{"formula": "Sc3B5As8", "sg": "Pm", "xc": "PBE", "density of states within about 0.4 eV of the Fermi level [states/eV per atom]": 0.274}
{"formula": "Si5CGe4", "sg": "I-4m2, no. 119", "case": "silicon-site gallium (site 3 of 3), 10% Ga-doped", "xc": "PBE", "remark": "doubtful", "density of states within about 0.4 eV of the Fermi level [states/eV per atom]": 0.148}
{"formula": "Fe3P", "sg": "I-4", "observed": "ordered moment 1.25 μB (for Fe, neutron diffraction)", "xc": "PW91", "density of states within about 0.4 eV of the Fermi level [states/eV per atom]": 0.846, "spin polarisation near the Fermi level [%]": -40.67, "largest spin moment on one atom [μB]": 2.303}
{"formula": "Al4N2SbP", "sg": "Pm, no. 6", "xc": "PBE", "density of states within about 0.4 eV of the Fermi level [states/eV per atom]": 0.128}
{"formula": "PtSeTe", "sg": "P3m1, no. 156", "case": "tellurium-site chlorine, sublattice concentration 1/9", "xc": "LDA", "density of states within about 0.4 eV of the Fermi level [states/eV per atom]": 0.371}
{"formula": "Hf4C3N", "sg": "Pm-3m, no. 221", "xc": "r2SCAN", "density of states within about 0.4 eV of the Fermi level [states/eV per atom]": 0.155}
{"formula": "B1 InN", "case": "indium-site tungsten, sublattice concentration 1/16", "xc": "PBEsol", "remark": "doubtful", "density of states within about 0.4 eV of the Fermi level [states/eV per atom]": 0.244}
{"formula": "Nb2Cr2CN", "sg": "P21/m, no. 11", "xc": "r2SCAN", "density of states within about 0.4 eV of the Fermi level [states/eV per atom]": 0.427}
{"formula": "Hf5C3N2", "sg": "R-3m, no. 166", "case": "neutral hafnium monovacancy (next to 6 N), supercell of 30 atoms", "xc": "r2SCAN", "density of states within about 0.4 eV of the Fermi level [states/eV per atom]": 0.089}
{"formula": "MoP", "sg": "P3m1, no. 156", "case": "phosphorus-site chlorine, sublattice concentration 1/18", "xc": "PBEsol", "density of states within about 0.4 eV of the Fermi level [states/eV per atom]": 0.425}
{"formula": "Al4B4N7As", "sg": "Pm, no. 6", "xc": "rVV10", "density of states within about 0.4 eV of the Fermi level [states/eV per atom]": 0.060}
{"formula": "InGa2BP4", "sg": "P3m1, no. 156", "xc": "PBEsol", "density of states within about 0.4 eV of the Fermi level [states/eV per atom]": 0.064}
{"formula": "ordered Sn0.25Ge0.75", "sg": "Fmm2, no. 42", "case": "neutral antisite tin on the germanium sublattice (next to 2 Ge and 2 Sn), supercell of 32 atoms", "xc": "PBEsol", "density of states within about 0.4 eV of the Fermi level [states/eV per atom]": 0.113}
{"formula": "Co4HfZrSi4", "sg": "P4/mmm", "case": "Al substituting for Co, 25% Al", "xc": "PW91", "density of states within about 0.4 eV of the Fermi level [states/eV per atom]": 0.405}
{"formula": "LaNi4Al", "sg": "P-6m2, no. 187", "case": "aluminum-site indium, sublattice concentration 1/6", "xc": "PBEsol", "density of states within about 0.4 eV of the Fermi level [states/eV per atom]": 0.676}
{"formula": "Sn6C5Ge", "sg": "P3m1", "xc": "r2SCAN", "density of states within about 0.4 eV of the Fermi level [states/eV per atom]": 0.165}
{"formula": "Sr5Si2Se", "sg": "P4/mmm", "xc": "WC", "density of states within about 0.4 eV of the Fermi level [states/eV per atom]": 0.626}
{"formula": "Ti3SnS8", "sg": "P-3m1", "xc": "r2SCAN+rVV10", "density of states within about 0.4 eV of the Fermi level [states/eV per atom]": 0.119}
{"formula": "Ti4TaNb2Al9", "sg": "Pmmm", "xc": "LDA", "density of states within about 0.4 eV of the Fermi level [states/eV per atom]": 0.619}
{"formula": "TiSnSe4", "case": "selenium-site bismuth (next to 1 Sn and 2 Ti) in a sheet, 12.5% Bi-doped", "xc": "LDA", "density of states within about 0.4 eV of the Fermi level [states/eV per atom]": 0.291}
{"formula": "ordered Ta0.25Nb0.75Se2", "sg": "P2/m, no. 10", "xc": "GFN1-xTB (tight binding)", "density of states within about 0.4 eV of the Fermi level [states/eV per atom]": 1.223}
{"formula": "Zr4CN3", "sg": "P2/m", "xc": "AM05", "density of states within about 0.4 eV of the Fermi level [states/eV per atom]": 0.277}
{"formula": "TiCrC2", "sg": "R-3m, no. 166", "case": "chromium-site iron, sublattice concentration 1/7", "xc": "PBEsol", "density of states within about 0.4 eV of the Fermi level [states/eV per atom]": 0.539, "spin polarisation near the Fermi level [%]": -2.91, "net spin moment of the cell [μB]": 2.745, "largest spin moment on one atom [μB]": 1.402}
{"formula": "NbMo3S8", "sg": "Pmm2, no. 25", "case": "molybdenum-site vanadium (site 1 of 3), sublattice concentration 1/6", "xc": "PBE+D3(BJ)", "remark": "doubtful", "density of states within about 0.4 eV of the Fermi level [states/eV per atom]": 0.359}
{"formula": "PdPtSn8", "sg": "C222", "xc": "r2SCAN", "density of states within about 0.4 eV of the Fermi level [states/eV per atom]": 0.354, "highest zone-centre vibration of the computed cell [cm⁻¹]": 155.5, "energy of mixing from PtSn4 and PdSn4 in the Ccce structure [meV/atom]": 2.58}
{"formula": "TaCo2", "sg": "R-3m, no. 166", "case": "neutral antisite tantalum on the cobalt sublattice (site 1 of 2), +1% biaxial strain in the (111) plane, 24-atom supercell", "xc": "PBE", "density of states within about 0.4 eV of the Fermi level [states/eV per atom]": 1.302}
{"formula": "W5Ge3", "sg": "P63/mcm, no. 193", "case": "neutral tungsten monovacancy (8-fold site), supercell of 32 atoms", "xc": "r2SCAN", "density of states within about 0.4 eV of the Fermi level [states/eV per atom]": 0.610}
{"formula": "CsHg2", "sg": "Fd-3m", "case": "Sn substituting for Hg, 6.25% Sn", "xc": "PBE", "remark": "doubtful", "density of states within about 0.4 eV of the Fermi level [states/eV per atom]": 0.658}
{"formula": "white tin (Sn)", "case": "(100) face, 11.9 Å slab", "xc": "PBEsol", "density of states within about 0.4 eV of the Fermi level [states/eV per atom]": 0.554}
{"formula": "ordered W0.5Mo0.5Co3", "sg": "P-6m2, no. 187", "case": "cobalt-site nickel (site 1 of 2), 16.7% Ni-doped", "xc": "PBE", "density of states within about 0.4 eV of the Fermi level [states/eV per atom]": 0.944, "spin polarisation near the Fermi level [%]": -5.18, "net spin moment of the cell [μB]": 0.947, "largest spin moment on one atom [μB]": 0.287}
{"formula": "BaAl4", "sg": "I4/mmm, no. 139", "xc": "r2SCAN", "density of states within about 0.4 eV of the Fermi level [states/eV per atom]": 0.238}
{"formula": "LiMg6MnO8", "sg": "P4/mmm", "case": "neutral O vacancy (next to 2 Li and 4 Mg), 32-atom cell", "xc": "revPBE", "density of states within about 0.4 eV of the Fermi level [states/eV per atom]": 0.131, "spin polarisation near the Fermi level [%]": 39.00, "net spin moment of the cell [μB]": 9.095, "largest spin moment on one atom [μB]": 4.060}